| Compound | Symmetry | System | Method | Remark | Result | observed |
|---|---|---|---|---|---|---|
| Hg2SeTe | P3m1, #156 | (11-20) facet, 8.8 Å film | DFT (LDA) | - | surface energy per unit area 0.21 J m-2 | - |
| SnSSe | P3m1, #156 | freestanding sheet, 1 layer | RPBE+D3 | doubtful | ionization energy 5.75 eV | - |
| 1T-FeCl2 | - | freestanding sheet, 3 layers | PW91 | - | DOS near E_F (about ±0.2 eV) 0.762 states/eV per atom; spin polarization near the Fermi level -100 %; max. atomic spin moment m_s 3.531 Bohr magnetons | - |
| CuAlSSe | Cm, #8 | neutral missing sulfur atom, under -2.25% of biaxial strain in the (11-20) plane (on the ordered crystal's own axes), 36-atom cell, from the pure elements | DFT-PBE | - | E_f 2.06 eV | - |
| Ti2GeSi3 | C2 | neutral Si vacancy (next to 5 Si and 5 Ti), 36-atom cell, from the pure elements | DFT-PBE | - | E_f 2.38 eV | - |
| Si3C | R3m, #160 | (11-20) facet, 13.2 Å film | DFT-PBE | - | electron work function 4.53 eV | - |
| Mn3Sn | P63/mmc | - | DFT-PBE | - | atomic volume 13.8 A^3/atom | volume 15.77 Å³/atom (diffraction) |
| Zr2AlN | P63/mmc | (10-10) surface, 14.1 Å film | DFT-r2SCAN | - | electron work function 3.84 eV | - |
| Ta2As3P | Cm, #8 | (010) facet, 8.3 Å film | DFT-r2SCAN | doubtful: it includes the strain energy of another functional's geometry | surface energy per unit area 1.83 J m-2 | - |
| InAlN2 (indium aluminum nitride) | R3m, #160 | - | MACE-MPA-0 (machine-learned potential) | - | atomic volume 13.1 A^3/atom | - |
| HfPtS4 (hafnium platinum sulfide) | C2/m, #12 | neutral missing hafnium atom, 36-atom cell | rev-vdW-DF2 | - | calculated largest energy gap near the Fermi level 0.412 eV; calculated gap between the highest occupied and lowest unoccupied levels 0.412 eV | - |
| Bi2BrI2Cl3 | - | freestanding sheet | PET-MAD-S 1.6+D3(BJ) (machine-learned potential) | - | formation enthalpy -0.97 eV atom⁻¹ | - |